At the rVV10 level, C4Cl3CoO4Si (space group R3) (at 1.5 gigapascals) shows a volume of 17.0 Å³/atom.
According to DFT (LDA), Cs2O8IBr (space group I-4m2) (remark: doubtful: it includes the strain energy of another functional's geometry) has an energy of formation of -0.69 eV/atom.
According to PBEsol+U, CsMnBr3 (space group P63/mmc) (-2% biaxial strain in the (0001) plane) (remark: not the ground state) has a net moment of 1.00 μB/atom.
At the MACE-MPA-0 (machine-learned potential) level, V5Ru2Fe intermetallic (space group I4/mmm) (uniaxial strain ∥ [001]: +2%) shows an energy relative to the unstrained cell of 4.013 meV/atom and a uniaxial stress, positive in tension of 4.889 GPa.
According to DFT-HSE06, BaCuMnTe3 (barium copper manganese telluride) (space group P2_1/m) (at the lattice parameters of BaCuMnSe3) (remark: doubtful: the run may have ended in a false, metastable or unconverged electronic or spin state) has a largest spin moment on one atom of 2.407 μB.
According to DFT-PBEsol, BaAl4S7 (barium aluminum sulfide) (space group C2/c) has a mean electron mass of 0.35 m_e.
According to DFT-r2SCAN, ZrTe (space group P-6m2) (+2.4% uniaxial strain along [11-20]) has a volume of 24.5 Å³/atom. When unstrained ZrTe (P-6m2) is measured, the volume is 23.63 Å³/atom (diffraction).
At the DFT-HSE06 level, Ni3Cu7 intermetallic (space group Cm) shows a calculated band gap of 0.00 eV.
At the DFT-PBEsol level, Co8Fe4AlSi3 (cobalt iron aluminum silicide) (space group Pm-3m) shows a volume of 10.8 Å³/atom.
According to DFT-r2SCAN, Zr3NbGa2C2 (zirconium niobium gallium carbide) (space group P-3m1) (ordered, space group P-3m1, 17% unlike pairs) has a density of 6.756 g/cm³, a mean distance to the nearest neighbour of 2.427 Å, a lattice constant a of 3.280 Å and a lattice constant c of 27.97 Å.
At the DFT (LDA) level, C18H12Br4 (space group P-1) shows a hole mass (harmonic mean over directions) of 0.552 m_e.
At the OFR2 level, MnAl (manganese aluminum) (space group P4/mmm) (uniaxial strain ∥ [110]: +3%) (remark: doubtful: the cell isn't fully relaxed) shows a calculated band gap of 0.00 eV.